At the r2SCAN+rVV10 level, substitutional Te on the Cu site in triclinic cupric tungstate in P-1, no. 2 (on 1 of 4 sublattice sites) (remark: not the ground state) shows a total spin moment m<sub>s</sub> of the cell of 1 μB and a maximum site-projected spin moment of 0.387 μB.
At the PET-OMat-S (machine-learned potential) level, SrAg2InGa in Imm2 shows a Voigt–Reuss–Hill shear modulus of 11.40 GPa, a Hill Young's modulus E<sub>H</sub> of 31.64 GPa, a Hill-averaged Poisson ratio of 0.388, a polycrystalline longitudinal sound velocity of 3.050 km/s, a v<sub>t</sub> (polycrystal) of 1.307 km/s and a Debye temperature from elastic constants of 151.9 K.
At the optB86b-vdW level, Sn substituting for Sc in LaScTl2Se4 in P2/m (1 in 4) (remark: doubtful: it includes the strain energy of another functional's geometry) shows a substitutional energy of 3.51 eV.
According to r2SCAN, ordered Sc<sub>0.625</sub>Al<sub>0.375</sub>N in R-3m, no. 166 has a lattice parameter a of 3.074 Å and a c-axis length of 59.85 Å.
At the vdW-DF-cx level, Ca3LaAl8 in R3m shows a near-Fermi-level density of states (DOS, window half-width ≈ 0.4 eV) of 0.532 states/eV per atom.
At the MEAM (force field) level, a (010) slab of MnNi<sub>5</sub> in Cmmm, no. 65 (film 5.2 angstroms in thickness) shows a surface energy σ of 1.91 J/m2.
According to r2SCAN+SOC, substitutional Al on the Mg site in MgNiAu<sub>6</sub> in P4/mmm, no. 123 (on 1 of 4 sublattice sites) (remark: doubtful: it includes the strain energy of another functional's geometry) has a substitutional energy of 0.77 eV.
At the PBEsol level, a neutral Al vacancy in SrPd2Al in P63/mmc (32-atom cell, from the pure elements) (remark: doubtful) shows an E<sub>form</sub> of 2.52 eV.
At the PBEsol level, CeRh<sub>2</sub>Sn<sub>2</sub> in P4/nmm, no. 129 shows a lattice parameter a of 4.398 Å, a c-axis length of 10.74 Å, a ρ of 9.329 g/cc, an average nearest-neighbor distance ⟨d<sub>NN</sub>⟩ of 2.732 Å and a minimum nearest-neighbour distance of 2.538 Å. Measurements on it find a = 4.472 Å (polycrystal).
At the r2SCAN level, P substituting for O (site 2 of 2) in Ba2Ir3O9 in I23 (1 in 18) shows an average distance from the dopant site to its 2 nearest neighbors of 1.958 Å and a relative change in volume per atom of 0.108 %.
At the HSE06 level, a (001) slab of CsBr<sub>3</sub> (caesium tribromide) in Pnma, no. 62 (film 14.3 angstroms in thickness) shows a surface energy σ of 0.06 J/m2.
According to PET-OMAD-S (machine-learned potential), a neutral Ge vacancy (site 2 of 7) in Ge7Si3 in Cm (30-atom cell, Si-rich) has an E<sub>form</sub> of 2.41 eV.
At the PET-OMat-S (machine-learned potential) level, ordered Mg<sub>0.25</sub>Cd<sub>0.75</sub>S in P-43m, no. 215 shows a Debye temperature from elastic constants of 243.8 K.
According to HISS, a (001) film of YCoAl2 (about 14 Å thick, with Si for the outermost Al) has a near-Fermi-level density of states (DOS, window half-width ≈ 0.2 eV) of 0.403 states/eV per atom.
At the HISS level, Sc<sub>3</sub>GeTe<sub>2</sub> in Fddd, no. 70 shows a computed energy band gap of 0.00 eV.
At the r2SCAN level, ordered Rb<sub>2</sub>Al<sub>0.5</sub>In<sub>0.5</sub>Ga<sub>2</sub> in Imm2 shows a heat of formation of -0.19 eV/atom.
At the HSE06 level, a film, in (100) orientation, of Co<sub>3</sub>Pt<sub>4</sub>Ni<sub>2</sub> (~8 Å thick, indexed on the ordered crystal's axes, outermost Pt replaced by Al) shows an electron work function of 4.24 eV.
At the PET-MAD-S 1.6 (machine-learned potential) level, a neutral Cu monovacancy in AuCuNi<sub>3</sub>Sn<sub>2</sub> in P1, no. 1 (35 atoms per supercell, pure elements as reference) shows an E<sub>form</sub> of 0.81 eV.
At the HSEsol level, a (11-20) slab of MgHf<sub>2</sub>Ni<sub>4</sub>Al in P-3m1, no. 164 (film 10.3 angstroms in thickness) shows an electron work function of 4.23 eV.
At the r2SCAN level, a (110) slab of W<sub>4</sub>Mo<sub>5</sub> in I4/mmm, no. 139 (film 6.7 angstroms in thickness) shows a near-Fermi-level density of states (DOS, window half-width ≈ 0.2 eV) of 0.818 states/eV per atom.
At the r2SCAN+rVV10 level, MnFe<sub>3</sub>Se<sub>4</sub>F<sub>4</sub> in P3m1, no. 156 (remark: doubtful: it includes the strain energy of another functional's geometry) shows a heat of formation of -1.21 eV/atom.
According to MACE-MPA-0 (machine-learned potential), Y<sub>4</sub>Ga<sub>2</sub>O in I4/mmm, no. 139 (remark: without LO-TO splitting) has a highest phonon wavenumber at q = 0 (without LO–TO splitting) of 402 cm^-1.
According to PET-OMat-S (machine-learned potential), substitutional Sn on the Si site in D88 Zr<sub>5</sub>Si<sub>3</sub> (on 1 of 12 sublattice sites) has a substitutional energy of 0.94 eV.
According to HSE06, neutral In on the As site (site 2 of 2) in In<sub>3</sub>P<sub>2</sub>As in Pm, no. 6 (24 atoms per supercell, pure elements as reference) (remark: doubtful: it includes the strain energy of another functional's geometry) has an E<sub>form</sub> of 2.70 eV.